First-principles data

Cl6CsRb2U (P2_1/c)
functional: r2SCAN+U
volume: 37.6 Å³/atom

Ca3Pt4Sn4 (I-43m)
functional: r2SCAN meta-GGA
volume: 24.6 Å³/atom

B4HfV2 (Immm)
functional: r2SCAN meta-GGA
volume: 9.4 Å³/atom

Ge2Hf3Rh4Si2 (Immm)
functional: r2SCAN meta-GGA
volume: 15.7 Å³/atom

HfBeSi (P63/mmc)
functional: r2SCAN meta-GGA
volume: 14.0 Å³/atom

Ac2MgMnO6 (Fm-3m)
functional: r2SCAN+U
volume: 12.2 Å³/atom

Ag2Br4Fe (I-42m)
functional: r2SCAN+U+rVV10
volume: 29.4 Å³/atom

CdHg2K2Te4 (C2/m)
functional: r2SCAN+rVV10
volume: 33.1 Å³/atom

CaLaF5 (C2/c)
functional: r2SCAN meta-GGA
volume: 14.1 Å³/atom

Cd3TeSe2 (Fdd2)
functional: r2SCAN+rVV10
volume: 30.3 Å³/atom

AuNi3Sc4 (R-3m)
functional: r2SCAN meta-GGA
volume: 16.6 Å³/atom

Ag2AlGa6 (P-6m2)
functional: r2SCAN meta-GGA
volume: 17.4 Å³/atom

TiNb14Sn (P4/mmm)
functional: r2SCAN meta-GGA
volume: 18.2 Å³/atom

Na3O6OsSr2 (C2/m)
functional: r2SCAN meta-GGA
volume: 14.1 Å³/atom

Ni2O24P6Ti3V (P1)
functional: r2SCAN+U
volume: 12.0 Å³/atom

LaThN2I (P21/m)
functional: r2SCAN+rVV10
volume: 25.6 Å³/atom

Al3Sn4Y2 (Cmce)
functional: r2SCAN meta-GGA
volume: 23.4 Å³/atom

AuHgTe2Tl (P2/c)
functional: r2SCAN+rVV10
volume: 31.4 Å³/atom

Ga5MnV6 (Cmmm)
functional: r2SCAN meta-GGA
volume: 14.1 Å³/atom

Sr3AsN (Imma)
functional: r2SCAN+rVV10
volume: 26.0 Å³/atom

Sr2(C2HO4)2(C2O4)·2H2O (P2_1/c)
functional: r2SCAN+rVV10
volume: 10.7 Å³/atom
measured: volume = 10.95 Å³/atom (diffraction)

HLi2O4P (Pmn2_1)
functional: r2SCAN meta-GGA
volume: 9.8 Å³/atom

Pb(PF6)Br (P1)
functional: r2SCAN meta-GGA
volume: 16.9 Å³/atom

BaCoLa2S5 (I4/mcm)
functional: r2SCAN meta-GGA
volume: 24.1 Å³/atom
measured: volume = 23.61 Å³/atom (diffraction)

Ca(O2)Cl2 (C2/m)
functional: r2SCAN+rVV10
volume: 23.5 Å³/atom
measured: Ca(O2)Cl2 (Ccce): volume = 10.39 Å³/atom (diffraction)

F9K3Sn (C2/c)
functional: r2SCAN meta-GGA
volume: 16.6 Å³/atom

NaReNiP2 (I-4m2)
functional: r2SCAN meta-GGA
volume: 17.4 Å³/atom

Cs3F9K2V (C2/m)
functional: r2SCAN+U
volume: 20.3 Å³/atom

Ba3Rh3Sn (Cmcm)
functional: r2SCAN meta-GGA
volume: 27.5 Å³/atom

La4PtSe2Te (P2/m)
functional: r2SCAN+rVV10
volume: 29.6 Å³/atom

CaLa2Te3 (Immm)
functional: r2SCAN+rVV10
volume: 33.1 Å³/atom

C2H6O6Sr (P2_12_12_1)
functional: r2SCAN+rVV10
volume: 10.1 Å³/atom